{"compound": "Mn2CoAu", "space_group": "P4/mmm", "method": "PBEsol", "remark": "not the ground state", "magnetic moment [μB/atom]": 2.22}
{"compound": "In3AlAs4", "space_group": "Pmm2", "system": "neutral vacant As site (Va_As) (next to 1 Al and 3 In), 32-atom supercell, referenced to the pure elements", "method": "PBE", "formation energy [eV]": 2.75}
{"compound": "Ti5MoN6", "space_group": "C2/m", "system": "(100) surface plane, 4.5 Å thick", "method": "BLYP", "remark": "doubtful: it includes the strain energy of another functional's geometry", "surface energy [J/m2]": 2.37}
{"compound": "rhombohedral CsGeBr3", "system": "(11-20) surface plane, 16.0 Å thick", "method": "PBE+D3", "ionization potential [eV]": 5.57}
{"compound": "PbSiC2", "space_group": "P-4m2", "method": "PBEsol", "calculated widest gap near the Fermi level [eV]": 1.081, "calculated gap between filled and empty levels [eV]": 1.081}
{"compound": "rock-salt ZnO", "method": "HSE06@PBE", "calculated smallest direct gap [eV]": 3.467, "lab value": "ZnO (wurtzite, P63mc): band gap = 3.2 eV"}
{"compound": "MgCr2Se4", "space_group": "Fd-3m", "method": "MACE-MPA-0 (machine-learned potential)", "bulk modulus [GPa]": 65}
{"compound": "2H-WS2", "system": "ultrathin sheet, 3-layer slab", "method": "rev-vdW-DF2", "electron affinity [eV]": 4.22, "lab value": "WS2 (R3m): electron affinity = 3.62 eV (film, 1 layer, inverse photoemission with UPS)"}